DFT results

Sn8GePb7 [P-4]
functional: DFT (r2SCAN)
formation energy: 0.12 eV/atom

CdHgZn3Se5 [Imm2]
functional: DFT (r2SCAN)
volume: 25.2 Å³/atom

delafossite CuMnO2 [R-3m]
functional: vdW-DF-C09
remark: doubtful: it includes the strain energy of another functional's geometry
formation energy: -1.38 eV/atom

CoSn [P21/c], in the IrSn lattice
functional: hybrid DFT (HSE06)
calculated band gap: 0.00 eV
measured: unstrained CoSn (P6/mmm): band gap 0 eV (metallic, no gap)